Sn2Pb2SSe3 (space group R3m); MACE-MPA-0 (machine-learned potential); volume 28.2 Å3/atom
Nb2CrMn (space group Fm-3m), +1% uniaxial strain along [001]; SCAN+rVV10; volume 14.3 Å3/atom
CrB-type YSi (space group Cmcm); r2SCAN+D3(BJ)-ATM; volume 21.5 Å3/atom
ThNF (space group R-3m), +2.25% biaxial strain in the (0001) plane; DFT-PBEsol; volume 15.7 Å3/atom
Ge5Si2C (space group Cmm2), at 16 GPa; PET-OMat-S (machine-learned potential); volume 16.8 Å3/atom
MgCd3Te4 (space group Amm2); PET-OMat-S (machine-learned potential); volume 35.9 Å3/atom
NbMnFeSn (space group F-43m); DFT-PBEsol; volume 14.0 Å3/atom
BaBeSiO4 (space group Cm); DFT (LDA); volume 13.1 Å3/atom
B2AsP (space group R3m), 2 + 2 superlattice; PET-OMat-S (machine-learned potential); volume 12.9 Å3/atom
Cu2SnTe3 (space group Imm2); r2SCAN+SOC; volume 28.8 Å3/atom
Hg3Ga3TeSe2I3 (space group P31m); PET-MAD-S 1.6+D3(BJ) (machine-learned potential); volume 30.5 Å3/atom
Hf2ZrN4 (space group C2/m); SevenNet-l3i5 (machine-learned potential); volume 13.5 Å3/atom
MnRu3Sn8 (space group P422); MACE-MPA-0 (machine-learned potential); volume 20.1 Å3/atom
Rb3AuC4N4 (space group R3c); PET-OMat-S (machine-learned potential); volume 23.2 Å3/atom
YZr2Al (space group P4/mmm); DFT (r2SCAN); volume 22.6 Å3/atom
Cs2MgCdP2 (space group P-4m2); DFT (r2SCAN); volume 29.6 Å3/atom
Ba2PtAu (space group Amm2), at 3 GPa; hybrid DFT (HSE06); volume 29.8 Å3/atom
LiTiPtTl (space group F-43m); DFT (LDA); volume 15.5 Å3/atom
Cu3N (space group Pm-3m); MS-B86bl; volume 13.7 Å3/atom [measured: volume 13.87 Å³/atom (diffraction)]
B19 MoRh; DFT (r2SCAN); volume 14.5 Å3/atom
Ba2ZnSi (space group R3m); DFT (LDA); volume 32.9 Å3/atom
Li2RhGa (space group F-43m); HISS; volume 13.0 Å3/atom [measured: volume 13.72 Å³/atom (diffraction)]
RuCoNiAl3 (space group P4mm), -1% biaxial strain in the (110) plane; MACE-MPA-0 (machine-learned potential); volume 12.3 Å3/atom
MgTaCo2 (space group P4/mmm); MACE-MPA-0 (machine-learned potential); volume 14.2 Å3/atom